Calculated properties

## HfS3Sn [P21/m], neutral vacancy on the S sublattice, under sulfur-rich conditions
HSE06+D3 results
energy of formation: 2.6 eV

## B4Ni4Zn [Immm]
r2SCAN meta-GGA results
atomic volume: 9 Å3/atom

## Tl2Mg12Cd4InAlSe18 [P1], (001) surface
r2SCAN meta-GGA results
remark: may be polar
specific surface energy: 0.8 J/m²

## AsO4Sb [P21/m]
HSE06 hybrid DFT results
computed energy gap including spin-orbit interaction: 4.74 eV
E_hull (compound itself excluded from the hull): -1 meV per atom

## Li2S2Sr [Pnma]
HSE06 hybrid DFT results
computed band gap: 3.9 eV

## Ni5TaTe2 [I4/mmm]
r2SCAN meta-GGA results
G-modulus: 28 GPa
Young's modulus: 67 GPa

## GeO32Zr15 [I-42m], neutral vacancy on the O sublattice, under oxygen-rich conditions
r2SCAN meta-GGA results
energy of formation: 4.2 eV

## AlB26C6MgN20Na [P312], (0001) face
r2SCAN meta-GGA results
specific surface energy: 0.1 J/m²

## FeCr2S4 [C2/m]
r2SCAN meta-GGA results
atomic volume: 17 Å3/atom
experiment: FeCr2S4 (Fd-3m): volume = 17.83 Å³/atom (diffraction)

## Ba6O37V12 [P1]
r2SCAN meta-GGA results
ΔEf: -2.8 eV atom⁻¹

## Ag2CsSe2 [I4/mmm]
r2SCAN meta-GGA results
net magnetization: 0.0 Bohr magnetons per atom

## Bi2CdS4 [C2/m]
r²SCAN+rVV10 results
computed band gap: 1.6 eV

## In3S8SiTl3 [Cc]
r²SCAN+rVV10 results
K0: 23 GPa

## Ag2Au4Pt3 [Cm], (0 0 1) face
r2SCAN meta-GGA results
specific surface energy: 1.1 J/m²

## Cs2AgBiBr6 [Fm-3m]
HSEsol results
ΔEf: -1.2 eV atom⁻¹

## yttrium orthoniobate (YNbO4) [P2/c]
r2SCAN meta-GGA results
K0: 162 GPa

## HfMgN6Zr4 [C2/m], (2 0 -1) face
r2SCAN meta-GGA results
specific surface energy: 1.5 J/m²

## CaMnO4 [I41/amd]
r²SCAN+U results
K0: 79 GPa

## C2MoPtRe2 [P-6m2]
r2SCAN meta-GGA results
net magnetization: 0.0 Bohr magnetons per atom

## rock-salt baria
r²SCAN+rVV10 results
crystallographic density Dx: 6.06 g/cm3
E_hull (compound itself excluded from the hull): -513 meV per atom
cohesive energy of the solid: 5.37 eV atom⁻¹
experiment: density = 6.09 g/cm³ (halite, calculated from molar volume), cohesive energy = 5.15 eV per atom (from formation heats)

## CMgSc2 [P4/nmm]
r2SCAN meta-GGA results
net magnetization: 0.0 Bohr magnetons per atom

## CoPd2 [P4/nmm], H interstitial defect
r2SCAN meta-GGA results
remark: in a cell of 24 atoms
E_bind (single H interstitial): 0.18 eV
volume occupied by a single inserted H atom: 3.3 Å^3

## Co2EuP2 [I4/mmm]
r2SCAN meta-GGA results
remark: the magnetic order is undecided
net magnetization: 1.6 Bohr magnetons per atom

## AsS3 [P321], (11-20) face
r²SCAN+rVV10 results
specific surface energy: 0.1 J/m²

## MgFeIr2 [Fm-3m], (331) surface
r2SCAN meta-GGA results
WF: 4.3 eV

## CuMg31N32NbTi7 [P1]
r²SCANh results
ΔEf: -1.1 eV atom⁻¹

## Be5Sb2Te4 [C2221]
r²SCAN+rVV10 results
K0: 57 GPa

## SrY11Zn2S10 [C2/m]
r2SCAN meta-GGA results
crystallographic density Dx: 4.72 g/cm3
E_hull (compound itself excluded from the hull): 9 meV per atom
cohesive energy of the solid: 5.29 eV atom⁻¹
density of states at the Fermi level: 0.30 per eV per atom

## InSnTi2 [I4/mmm]
r2SCAN meta-GGA results
largest atomic magnetic moment: 0.86 Bohr magnetons
Js: 0.00 T
unsigned degree of spin polarisation at EF: 0.00 %
min(E_non-FM) − EFM: -27 meV per magnetic atom

## Na8Ba3SrMg4(PO4)8 [P-3]
DFT (PBEsol) results
atomic volume: 12 Å3/atom

## Be4CoSi [F-43m]
r2SCAN meta-GGA results
computed band gap: 0.0 eV

## As26Ga26SbTl [F-43m]
r²SCANh results
net magnetization: 0.0 Bohr magnetons per atom